Computed values

LiLa2Ni2 in No. 127 | PBE | volume 22 Å³/atom
Sb2Te2ClI in No. 156 | PBE+D3(BJ) | volume 33 Å³/atom
TaVC2 in P-6m2 | PBEsol | volume 12 Å³/atom
Pd8Pb3Si in No. 187, under an applied pressure of 12 GPa | r2SCAN | volume 16 Å³/atom
ordered Ga0.5In0.5N in No. 26, ordered, space group Pm, 67% unlike pairs | GFN1-xTB (tight binding) | volume 15 Å³/atom
VPO3 in No. 160 | CHGNet 0.3.0 (machine-learned potential) (remark: not the ground state; doubtful: it relaxed to a cell whose proportions differ from the given one's by over 8%) | volume 14 Å³/atom
TiV2RuO6 in R3, +1% biaxial strain in the (0001) plane | PBEsol | volume 10 Å³/atom
WMoN2 in Pmma, +2% uniaxial strain along [010] | SevenNet-l3i5 (machine-learned potential) | volume 10 Å³/atom
Hg2Sb2Te5 in No. 164, -2% (0001) biaxial strain | PBE+D3(BJ) | volume 29 Å³/atom
SnSiGe2 in I-42d | GFN1-xTB (tight binding) | volume 25 Å³/atom
SnGe3SSe3 in No. 6, under an applied pressure of 2 GPa | LDA | volume 22 Å³/atom
InGa7As8 in P3m1 | PET-MAD-S 1.6+D3(BJ) (machine-learned potential) | volume 23 Å³/atom
ordered Ge0.25Si0.75O2 in No. 5, -1% (001) biaxial strain | r2SCAN | volume 14 Å³/atom
CoZrH3 in No. 63, ferromagnetic order | vdW-DF2 (remark: doubtful) | volume 9 Å³/atom
Ge3SiC2 in P3m1, at 8 GPa | GFN1-xTB (tight binding) | volume 16 Å³/atom
PdNiSi in No. 216 | PBEsol | volume 14 Å³/atom
Sr3Hf3Al16 in No. 12 | PET-OMAD-S (machine-learned potential) | volume 20 Å³/atom
ordered Cd0.75Hg0.25Te in No. 156 | PET-OMAD-S (machine-learned potential) | volume 34 Å³/atom
WSiC2 in No. 122, +1% (001) biaxial strain | MACE-MPA-0 (machine-learned potential) | volume 12 Å³/atom
Ga2O3 in No. 160 | PBEsol | volume 10 Å³/atom; vs measured: Ga2O3 (C2/m): volume = 10.44 Å³/atom (273 K, diffraction)
Al3NPSb in No. 156 | PBEsol | volume 19 Å³/atom
Mn4N in Pm-3m | PBEsol | volume 10 Å³/atom; vs measured: volume = 11.57 Å³/atom (diffraction)
Ag2Na2Cl3Br in No. 25, +2.4% (001) biaxial strain | PET-OMAD-S (machine-learned potential) | volume 23 Å³/atom
cubic perovskite LaAlO3, -1.5% (001) biaxial strain | PET-OMAD-S (machine-learned potential) | volume 11 Å³/atom; vs measured: unstrained LaAlO3 (Pm-3m): volume = 11.11 Å³/atom (diffraction)